With optB88-vdW, we obtain for TiTaCr4 (F-43m, cubic) (+2% biaxial strain in the (110) plane) a density of states within about 0.2 eV of the Fermi level of 0.708 states/eV per atom, an energy relative to the unstrained cell of 10.06 meV/atom and a mean in-plane stress, positive in tension of 5.874 GPa. Calculations on AcGaF6 (R-3m, rhombohedral) (at 8 GPa) with r²SCAN50 yield a theoretical band gap of 13.24 eV. With HSE06, we obtain for TaInS2 (P-6m2) (+2.4% uniaxial strain along [0001], other dimensions held) a theoretical band gap of 0.00 eV. Calculations on BeZnSi2P4 (I-4, tetragonal) with PBEsol yield a theoretical band gap of 1.15 eV. Calculations on ZrHf2S2Se4 (C2) with rVV10 yield a hole mass (harmonic mean over directions) of 0.485 m_e. Calculations on InSc2N3 (I-4m2, tetragonal) (on the lattice of InGa2N3) with PBEsol yield a mean distance to the nearest neighbour of 2.005 Å and a mean distance from the Sc site to its 4 nearest neighbours of 1.997 Å. With r2SCAN, we obtain for YPd2Al (P63/mmc, hexagonal) (+3.38% shear strain between [11-20] and [1-100]) a mean distance to the nearest neighbour of 2.663 Å, a shortest distance from Al to its first shell of neighbours of 2.570 Å and a longest distance from Al to its first shell of neighbours of 2.651 Å. With PET-OMat-S (machine-learned potential), we obtain for GePb2C2Sn (I-4m2) (remark: doubtful: the cell is unstable against strain in DFT) an elastic constant C11 of 91.11 GPa, an elastic constant C12 of 34.19 GPa, an elastic constant C13 of 52.51 GPa, an elastic constant C33 of 82.36 GPa and an elastic constant C44 of -9.37 GPa. Calculations on Cd4HgZnTe6 (P3m1, trigonal) with LDA yield a mean electron mass of 0.04 electron masses. Calculations on TaRuCoZn (F-43m, cubic) with r2SCAN yield a lowest optical phonon at the zone centre (negative if imaginary) of 177.9 cm⁻¹. With r2SCAN, we obtain for cubic strontium titanate (remark: without LO-TO splitting) a top optical phonon of 535 cm⁻¹. Experiment gives SrTiO3 (Pm-3m) a highest zone-centre phonon of 544 cm⁻¹ (cubic perovskite, single crystal, 300 K, infrared ellipsometry). Calculations on Pb4SnSTe4 (R-3m) (+2% biaxial strain in the (10-10) plane) with HSE06 yield a volume of 33.1 Å³ per atom.